First-principles data

We ran BEEF-vdW on a neutral magnesium vacancy (V_Mg) (site 2 of 3) in NiCrMg6O8 (P4/mmm) (32-atom supercell, elemental reference states) (remark: doubtful: it includes the strain energy of another functional's geometry) and found that its formation enthalpy is 2.96 eV.
We ran OFR2 on a neutral Pt vacancy in ZrTa2Pt2Se10 (P-3m1) (45-atom cell) and found that its density of states within about 0.4 eV of the Fermi energy is 0.361 states/eV per atom.
We ran DFT-PBEsol on a neutral As vacancy in Al4NPAs2 (Pmm2) (32-atom cell, from the pure elements) and found that its formation enthalpy is 2.42 eV.
When 1T-ZrS2 is calculated with rVV10, the bulk modulus K is 39 GPa. As measured, it has a bulk modulus of 32.7 GPa (powder, synchrotron XRD without pressure medium).
We ran optB88-vdW on a neutral germanium vacancy (V_Ge) (site 1 of 2) in Ni2Ge (P-62m) (supercell of 27 atoms) and found that its density of states within about 0.4 eV of the Fermi energy is 0.732 states/eV per atom.
We ran DFT-HSE06 on a tellurium substitutional on antimony (Te_Sb) in Ga4N2AsSb (P-4m2) (1 out of 4) (remark: doubtful) and found that its density of states within about 0.4 eV of the Fermi energy is 0.137 states/eV per atom.
We ran DFT-PBEsol on a cobalt substitutional on iridium (Co_Ir) in IrMnHf2 (P4/mmm) (1 out of 8) and found that its density of states within about 0.4 eV of the Fermi energy is 0.512 states/eV per atom, its spin polarization near the Fermi level is 2.48 %, its total magnetic moment per cell is 0.509 μB and its maximum spin magnetic moment on a single atom is 0.630 μB.
When a (10-11) slab of V4C3 (R-3m) (film 12.5 angstroms in thickness) is calculated with BLYP, the computed band gap is 0.00 eV.
We ran DFT (LDA) on the (010) surface of Ga2SSe2 (Cm) (11.3 Å film) and found that its electron affinity is 4.48 eV.
When the neutral tantalum self-interstitial (Ta_i) in NbTaSi3C5 (P3m1) (supercell of 40 atoms) is calculated with r2SCAN+rVV10, the density of states within about 0.4 eV of the Fermi energy is 0.294 states/eV per atom.
When a (100) slab of VHfGe (P4/nmm) (film 11.0 angstroms in thickness) is calculated with vdW-DF3-opt1, the work function is 4.33 eV.
When a neutral iridium-on-chromium antisite defect (Ir_Cr) in Ir3Cr (P63/mmc) (supercell of 24 atoms) is calculated with DFT-r2SCAN, the mean outward displacement of first-shell atoms from the defect site is 0.011 Å and the largest atomic shift in the host crystal is 0.029 Å.